Calculated properties

Within DFT-PBEsol, a K-on-Sr substitution (K_{Sr}) in cubic strontium calcium oxide SrCa3O4 (space group Pm-3m) (1 of 4 replaced) is found to have a net spin moment of the cell of 1 μB and a largest spin moment on one atom of 0.129 μB.
A neutral missing Mn atom (v_{Mn}) (4-fold site) in cubic quadruple perovskite Mn7CdO12 (40-atom simulation cell, with respect to the elemental phases) was studied in N12 (remark: doubtful: it includes the strain energy of another functional's geometry), where its defect formation energy equals 2.81 eV.
Within r2SCAN+D3(BJ), a neutral Cl vacancy in CsScCdCl6 (space group P312) (27-atom cell) is found to have a net spin moment of the cell of 1 μB.
Within r2SCAN+D3(BJ), triclinic Re2SeTe3 (space group P-1) (remark: doubtful: two programs disagree under rVV10) is found to have a mean electron mass of 1.26 m_e.
Within HSE12s, the (101) facet of tetragonal Sc5Co4Cu intermetallic (space group P4/mmm) (12.0-Å-thick slab) is found to have a density of states within about 0.2 eV of the Fermi level of 0.324 states/eV per atom.
cubic lanthanum gold antimonide La3Au3Sb4 (space group I-43d) was studied in DFT-r2SCAN, where its lattice constant a equals 10.21 Å.
Within DFT-HSE06, CuAl6 (space group R-3) is found to have a calculated band gap of 0.00 eV.
Within HSEsol, the (001) surface of Sb5Se8 (space group F-43m) (5.8 Å film) is found to have a calculated band gap of 0.00 eV.
Within BEEF-vdW, a Na-on-Cu substitution (Na_{Cu}) (site 2 of 2) in famatinite-type Cu3AsSe4 (1 of 15 replaced) (remark: doubtful: it includes the strain energy of another functional's geometry) is found to have a substitution energy of -0.95 eV.
Within DFT-PBEsol, tetragonal calcium aluminum oxide Ca3Al2O6(101) (space group I4/mmm) (10.8-Å-thick slab) is found to have a surface energy of 0.99 J/m2.
Within DFT-PBEsol, the (10-10) surface of NiAgCu4 (space group P-3m1) (4.5 Å film) is found to have a work function of 4.69 eV.
Within DFT-r2SCAN, rhombohedral Na2LiWO3F3 (space group R3) is found to have a mean electron mass of 3.44 m_e.
Within DFT (LDA), a neutral missing P atom (v_{P}) (site 1 of 4) in monoclinic Al6NP4As (space group Pm) (24-atom simulation cell, with respect to the elemental phases) (remark: doubtful: it includes the strain energy of another functional's geometry) is found to have a defect formation energy of 3.16 eV.
tetragonal NiZrGeAs(100) (space group P4/nmm) (3.7-Å-thick slab) was studied in DFT-HSE06 (remark: doubtful: it includes the strain energy of another functional's geometry), where its surface energy equals 1.41 J/m2.
Within DFT-PBEsol, tetragonal vanadium palladium nickel germanide VPd2NiGe2(001) (space group P-4m2) (19.9-Å-thick slab) is found to have a surface energy of 0.98 J/m2.
Within DFT-PBEsol, a Zn-on-Ni substitution (Zn_{Ni}) (6-fold site) in CaCu5-type LaNi5 (Zn doping level: 6.67%) is found to have a spin polarisation near the Fermi level of -20.00 %, a net spin moment of the cell of 2.763 μB and a largest spin moment on one atom of 0.242 μB.
A Pd-on-Pt substitution (Pd_{Pt}) (site 3 of 5) in orthorhombic CoPt5 intermetallic (space group Amm2) (1 of 30 replaced) was studied in DFT-PBEsol, where its substitution energy equals -0.02 eV.
A Br-on-O substitution (Br_{O}) (next to 1 Mg and 3 Nb) in trigonal magnesium niobium oxide Mg3Nb6O11 (space group P-3m1) (1 of 22 replaced) was studied in r2SCANh (remark: doubtful: the moment doesn't fit the electron count, so bands are partly filled on this k-mesh), where its calculated widest gap near the Fermi level equals 0.676 eV, its calculated gap between filled and empty levels equals 0.000 eV, its net spin moment of the cell equals 0.776 μB and its largest spin moment on one atom equals 0.047 μB.
Within DFT-r2SCAN, tetragonal Ag2CuSbTe4 (space group I-42m) is found to have a density of states within about 0.4 eV of the Fermi level of 0.415 states/eV per atom.
rhombohedral magnesium rhodium bismuth oxide MgRh2BiO6 (space group R3) was studied in DFT-r2SCAN, where its density of states within about 0.4 eV of the Fermi level equals 0.274 states/eV per atom.
Within DFT-r2SCAN, a Zn-on-Ga substitution (Zn_{Ga}) in rhombohedral Sc4Rh2Ga intermetallic (space group R-3m) (1 of 4 replaced) is found to have a substitution energy of 0.62 eV.
As measured, ZnCu (Pm-3m) has a bulk modulus of 116.2 GPa (from measured elastic constants). Within DFT-r2SCAN, ZnCu (space group Fd-3m) is found to have a bulk modulus of 132 GPa.
A neutral missing W atom (v_{W}) in rhombohedral WMoSSe3 (space group R3m) (supercell of 24 atoms) was studied in rVV10 (remark: doubtful: the moment doesn't fit the electron count, so bands are partly filled on this k-mesh), where its net spin moment of the cell equals 0.750 μB and its largest spin moment on one atom equals 0.099 μB.
Within DFT-HSE06, a N-on-O substitution (N_{O}) (site 2 of 2) in rhombohedral yttrium vanadium oxide Y3VO6 (space group R-3) (1 of 24 replaced) is found to have a calculated gap between filled and empty levels of 3.004 eV, a net spin moment of the cell of 7 μB and a largest spin moment on one atom of 1.694 μB.